{"compound": "cubic perovskite KMgF3", "space_group": "Pm-3m", "method": "PBEsol+D3(BJ)", "remark": "without LO-TO splitting", "highest zone-center phonon frequency [cm⁻¹]": 498, "experiment": "highest zone-centre phonon = 456.7 cm⁻¹ (single crystal, infrared reflectivity at room temperature)"}
{"compound": "4H-SnS2", "space_group": "P63mc", "method": "HSEsol", "calculated smallest direct gap [eV]": 2.181, "experiment": "SnS2 (P-3m1): smallest direct gap = 2.88 eV (optical measurement)"}
{"compound": "AgNa3H4O4", "space_group": "Cm, no. 8", "system": "-2.25% uniaxial strain along [010], other dimensions held", "method": "DFT (PBEsol)", "mean distance to the nearest neighbour [Å]": 1.425, "shortest distance from Ag to its first shell of neighbours [Å]": 2.385, "longest distance from Ag to its first shell of neighbours [Å]": 2.588}
{"compound": "NbCrCSi", "space_group": "R3m, no. 160", "system": "-2.4% biaxial strain in the (0001) plane, other dimensions held", "method": "r2SCAN meta-GGA", "net magnetic moment [μB per atom]": 0.50}
{"compound": "potassium hexachloroniobate(V)", "space_group": "F-43m, no. 216", "method": "revPBE", "remark": "doubtful: it includes the strain energy of another functional's geometry", "energy relative to the P21 structure [meV/atom]": -1.96}
{"compound": "Fe2BiAlO6", "space_group": "R3, no. 146", "method": "RPBE", "largest spin moment on one atom [μB]": 3.651}
{"compound": "TaNbCSi", "space_group": "R3m", "method": "r2SCAN meta-GGA", "volume [Å³ per atom]": 14.1}
{"compound": "ordered Hf0.5Zr0.5GeO4", "space_group": "I-4, no. 82", "system": "+1.6% biaxial strain in the (001) plane, other dimensions held", "method": "HSE06@PBE", "calculated band gap [eV]": 5.54}
{"compound": "ordered ReS1.5Se0.5", "space_group": "R3m, no. 160", "method": "PBE+D3(BJ)", "volume [Å³ per atom]": 17.5}
{"compound": "ordered CsCl0.25Br0.75", "space_group": "Cmmm, no. 65", "system": "-1.5% biaxial strain in the (001) plane, other dimensions held", "method": "RPBE+D3", "calculated smallest direct gap [eV]": 4.775}
{"compound": "HfZrS4", "space_group": "C2/m", "system": "-1% biaxial strain in the (100) plane", "method": "PET-OMat-S+D3(BJ) (machine-learned potential)", "energy relative to the unstrained cell [meV/atom]": 2.176, "mean in-plane stress, positive in tension [GPa]": -1.645}
{"compound": "SnZr3Ba4O12", "space_group": "Im-3m, no. 229", "method": "MACE-MPA-0 (machine-learned potential)", "remark": "without LO-TO splitting", "highest zone-center phonon frequency [cm⁻¹]": 717}
{"compound": "beta-cristobalite SiO2", "space_group": "I-42d", "system": "at 2.5 GPa", "method": "DFT (PBE)", "volume [Å³ per atom]": 14.2, "experiment": "SiO2 (P3221) at ambient pressure: volume = 12.56 Å³/atom (diffraction)"}
{"compound": "ordered Sn0.5Ge0.3Si0.2", "space_group": "Cm, no. 8", "system": "-0.5% biaxial strain in the (001) plane", "method": "DFT (PBE)", "longest distance from Sn to its first shell of neighbours [Å]": 2.862, "strain normal to the (001) plane [%]": 0.347}
{"compound": "CoMn", "space_group": "P4/mmm, no. 123", "system": "-3% biaxial strain in the (110) plane", "method": "LDA (VWN)", "net magnetic moment [μB per atom]": 0.28}
{"compound": "ordered PbHf0.5Ti0.5O3", "space_group": "P4mm, no. 99", "method": "HSE06 hybrid DFT", "calculated band gap [eV]": 3.78}